Computed values

InGaAl2O6 (R3), +1.6% biaxial strain in the (0001) plane; MACE-MPA-0+D3(BJ) (machine-learned potential); average volume per atom 10 Å³/atom
Ni₂NbHf (P4/mmm); DFT-PBEsol; average volume per atom 15 Å³/atom
ordered Zr₀.₅Ti₀.₅Te₂, free-standing 2D crystal, -0.75% biaxial strain in its plane; MACE-MPA-0 (machine-learned potential); strain energy per atom 0.834 meV atom⁻¹; average in-plane stress σ_2D (+ tensile, − compressive) -0.418 N/m
Cd₂BaPAs (P4mm); PET-OMat-S+D3(BJ) (machine-learned potential); average volume per atom 29 Å³/atom
zinc-blende CdTe (F-43m); PET-OMat-S+D3(BJ) (machine-learned potential) (remark: without LO-TO splitting); highest phonon wavenumber at q = 0 (without LO–TO splitting) 139 cm^-1 [experimental value: highest zone-centre phonon 141 cm⁻¹ (Raman scattering)]
Ti2GeO2 (I-4m2); SevenNet-0+D3(BJ) (machine-learned potential) (remark: doubtful: it relaxed to a cell whose proportions differ from the given one's by over 8%); E_form -1.6 eV per atom
ordered PdGe₀.₅Si₀.₅ (Pmc2₁); DFT-r2SCAN; near-Fermi-level density of states (DOS, window half-width ≈ 0.2 eV) 0.279 states/eV per atom
GaSc₄Y₂N₇ (R3m); DFT-PBE (remark: doubtful: the gap is so narrow that the bands may be inverted); electron effective mass m* 0.27 m_0
Pd₂LaP₂ (I4/mmm); revPBE; calculated bandgap energy 0.0 eV
barium disulfide (C2/c), +2% biaxial strain in the (001) plane; DFT-PBEsol; longest Ba bond length in the first coordination shell 3.226 Å; strain perpendicular to the (001) plane -2.048 %
ordered Cd₀.₅Zn₀.₅Te (Cm), -3% biaxial strain in the (001) plane; bond-order (force field); strain energy per atom 11.44 meV atom⁻¹; average in-plane stress (σ_xx + σ_yy)/2 (tensile > 0) -2.048 GPa
Mg₃SeTe₂ (Imm2), +3% uniaxial strain along [100], other dimensions held; DFT-PBEsol; static dielectric constant κ 8